DFT results

## Ni3Te2 in P2_1/m
r2SCAN results
highest mode slope: 4.0 cm-1/GPa
highest mode Gruneisen parameter: 1.30
least Gruneisen parameter of modes from 50 cm-1: 0.55
bulk modulus: 77 GPa

## LaFe4P12 in Im-3
r2SCAN results
highest phonon frequency: 434 cm-1
mean phonon frequency: 300 cm-1
Debye temperature of the mean phonon frequency: 576 K
widest phonon gap: 7 cm-1
zero point energy: 55.8 meV/atom
isochoric specific heat at 298 K: 0.482 J/(g K)
experimental value: Debye temperature 670 K (polycrystal, calorimetric, relaxation calorimetry)

## F9Ga2In in P321
r2SCAN results
strongest Raman line: 221 cm-1
strongest Raman line percent of area: 88
strongest Raman line efficiency: 52 ×10⁻⁹ per cm per sr
total Raman efficiency: 60 ×10⁻⁹ per cm per sr
mean electronic permittivity: 2.23

## HgS4Zn3 in P-43m
r2SCAN results
remark: signs depend on the cell's orientation
Pockels coefficient (r41): -4.27 pm/V